Simulation summary

ScAl3 (scandium trialuminide) (I4/mmm) / r2SCAN / shear modulus 72 GPa / E 170 GPa; vs experiment: ScAl3 (L1_2, Pm-3m): shear modulus 68 GPa (298 K); ScAl3 (Pm-3m): Young's modulus 166 GPa (295 K)
PbZnO2 (Pbca), temperature: 300 / Boltzmann equation in PET-MAD, on a structure that the potential relaxed and DFT didn't / isotropic average of the lattice thermal conductivity κl at room temperature from MLP-based BTE calculations 0.91 W/(m K) / average lattice thermal conductivity without isotope scattering at room temperature from the Boltzmann transport equation with a machine-learned interatomic potential 0.92 W/(m K) / mean ratio of phonon linewidth to phonon frequency at room temperature from the Boltzmann equation with MLIP force constants 5.30 % / fraction of the scattering of heat-carrying phonons arising from four-phonon (4ph) processes at room temperature in a Boltzmann transport calculation with a machine learning interatomic potential (MLIP) 14.5 % / phonon mean free path at 50% cumulative lattice thermal conductivity at room temperature (BTE, machine-learning potential) 12.9 nm
YAsO3 (P21/c) / r²SCAN+rVV10 / maximum acousto-optical figure of merit n⁶p²/(ρv³) for longitudinal sound waves 11.62 10⁻¹⁵ s³/kg / Brillouin figure (n⁷p²/ρv)_max 318 10⁻⁹ m² s/kg / pressure coefficient of the mean refractive index 21.03 10⁻³ per GPa / highest photoelastic stress coefficient 8.37 per TPa
MnV5Cl12 (P-3m1) / r²SCAN+U+rVV10 / bulk modulus B 28 GPa
SnGeSe2 (P2_1/c), temperature: 600, bands: hse06, carriers: electrons, doping: 19 / AMSET without the carriers' screening of phonons (r²SCAN's bands fitted to HSE06's, with spin-orbit coupling) / n-type carrier mobility at 600 K computed with AMSET 65 cm²/Vs / μe (AMSET, 600 K, second-best axis) 67 cm²/Vs / fraction of electron scattering due to polar phonons in the pure crystal at 600 K 91 % / electron POP scattering rate at 600 K (undoped crystal) 82.4 per ps / electron mobility at n = 10¹⁹ cm⁻³ and 600 K (AMSET) 60 cm²/Vs / electron conductivity σn at 600 K (10¹⁹ electrons/cm³, AMSET) 96 S/cm
MgNiO3 (R-3) / r2SCAN / shear modulus 102 GPa / E 258 GPa
Pt2ZrO6 (P4_2/mnm) / a learned potential, on a structure that the potential relaxed and DFT didn't / equilibrium volume V0 from ML force field relaxation only (no DFT relaxation) 11.40 A^3/atom / ΔEf with both energy and relaxation from an ML potential instead of DFT -1.601 eV atom⁻¹ / energy relative to competing phases from a machine-learning potential, on a geometry optimized with the potential but not with DFT 62 meV per atom
Hf5ReOs4 (R-3m) / PBEsol / mass density 18.19 g/cm3 / DOS at the Fermi level 0.24 per eV per atom
K15NaNi8O16 (Cm) / r²SCAN+U / cell volume per atom 19 A^3/atom
In2NbS2 (P63/mmc) / r2SCAN / smallest eigenvalue of the plasma frequency tensor 1.52 eV / second-highest principal plasma energy divided by the highest 1 / solar absorptance of a flat surface 37 % / light transmittance τv of a layer of thickness 10 nm under daylight illumination 38 % / Q_LSP (−ε′/ε″) at 633 nm 0.36 / 633 nm reflectivity 65 %
Sr6CaY2O9 (P-31m), (10-11) face / r²SCAN+rVV10 / γ_surf 0.7 J/m²
Na8Li(CN2)3(N3)3 (Pm-3m) / r2SCAN / bulk modulus B 39 GPa
LiC5 (Cmmm), spin-orbit: if heavy / r²SCAN with the coupling to phonons / linear specific heat coefficient γel (r2SCAN, incl. any SOC correction) 3.03 mJ/(mol K²)
Ga2GeO5 (P-1) / HSE06 / calculated bandgap energy 4.6 eV
ScZr4C4O (I4/m), spin-orbit: if heavy / phonons alone in r²SCAN, at 300 K / ρph(300 K) 18.10 micro-ohm cm / r2SCAN electron mean free path at room temperature, including any spin-orbit correction 12.9 nm
Mg18O17(O2) (P-3m1) / HSE06 / calculated bandgap energy 5.5 eV